compound & symmetry & system & functional & V/N [Å³/atom] & lab value \\
\hline
B2 CoFe & Pm-3m & under an applied pressure of 4.5 GPa & DFT-LDA & 10 & CoFe (Pm-3m) at ambient pressure: volume = 11.66 Å³/atom (diffraction) \\